DFT results

vdW-DF3-opt1 gives Ba3HfSn2O9 (P-3m1) a conduction-band effective mass of 0.29 m₀.

HSE06 predicts that YInGaAlAs4 (Pm) has a conduction-band effective mass of 0.13 m₀.

r2SCAN predicts that Cr2WRh9 (P-3m1) (remark: without LO-TO splitting) has a maximum zone-center phonon frequency (no LO-TO splitting) of 258 cm^-1.

LDA predicts that Fr2KLuI6 (Fm-3m) (remark: doubtful) has a directional harmonic mean hole mass ⟨1/mh*⟩⁻¹ of 1.007 m₀.

PBEsol gives ZnGa2SiAs4 (I-42m) (+1% biaxial strain in the (100) plane) (remark: without LO-TO splitting) a maximum zone-center phonon frequency (no LO-TO splitting) of 373 cm^-1.

LDA gives Zr2N2O (I4/mmm) ((001) biaxial strain, ε = -0.8%) a calculated direct band gap of 1.940 eV.

HSE06 gives CuPt-ordered InSb0.5As0.5 a calculated band gap of 0.00 eV. In experiments on InSb0.5As0.5 (alloy, zinc blende, F-43m), the band gap is 0.11 eV (film, 5 K, magneto-infrared transmission).

PBEsol predicts that NbVW (I4mm) has a bulk elastic modulus of 224 GPa.

PBEsol gives LaZnSi (P-6m2) ((0001) biaxial strain, ε = +3%) a volume per atom of 22.6 A^3/atom.

vdW-DF-C09 gives In2BiSbO8 (Immm) a wavenumber of the lowest-lying optical phonon at the Brillouin zone centre (negative if imaginary) of -78.74 cm^-1.

DD-PBE0 predicts that ZrAuGa (F-43m) ([001] axis strained uniaxially by +1.5%) has a calculated band gap of 0.70 eV.

r2SCAN gives Li2Ag2TiSe4 (C222) a volume per atom of 26.8 A^3/atom.

WC predicts that MgAu2Sn (Pm) has a density of states within about 0.2 eV of the Fermi energy of 0.329 states/eV per atom and a mean carrier speed at the Fermi energy of 8.773 10⁵ m/s.

vdW-DF2 predicts that ZnSc4P4S (R3m) has a formation energy of -1.13 eV atom⁻¹.

r2SCAN+rVV10 gives Ag2MnSnSe4 (I-42m) a formation energy of -0.42 eV atom⁻¹.

mBEEF gives Y3InO (Pm-3m) a density of states within about 0.2 eV of the Fermi energy of 0.613 states/eV per atom.

r2SCAN gives Hf5Pt3 (P-4m2) ([001] axis strained uniaxially by +1%) a volume per atom of 18.7 A^3/atom.

PET-OMat-S (machine-learned potential) gives GaAlB2Sb4 (Pmm2) (+3% biaxial strain in the (001) plane) a wavenumber of the lowest-lying optical phonon at the Brillouin zone centre (negative if imaginary) of 65.54 cm^-1.

HSE06 predicts that Sb2Ga2Al3As7 (R3m) has a calculated band gap of 0.00 eV.

PBEsol predicts that MnFe2Co3 (P2/m) (remark: doubtful: the cells may be in different spin or electronic states, so their differences needn't come from the stated change) has a bulk elastic modulus of 255 GPa.

r2SCAN+D3(BJ) gives Ba4Cl3FAt4 (I-42m) (remark: without LO-TO splitting) a maximum zone-center phonon frequency (no LO-TO splitting) of 206 cm^-1.

r2SCAN predicts that HfZr2Pt3Ga3 (Amm2) (remark: without LO-TO splitting) has a maximum zone-center phonon frequency (no LO-TO splitting) of 218 cm^-1.

r2SCAN gives MoP (Cmcm) a density of states within about 0.2 eV of the Fermi energy of 0.565 states/eV per atom and a mean carrier speed at the Fermi energy of 5.244 10⁵ m/s.

PBEsol predicts that ZnO (F-43m) ([110] axis strained uniaxially by -1.6%) has an elastic strain energy of 1.276 meV/atom and a σ (uniaxial, tension positive) of -1.780 GPa.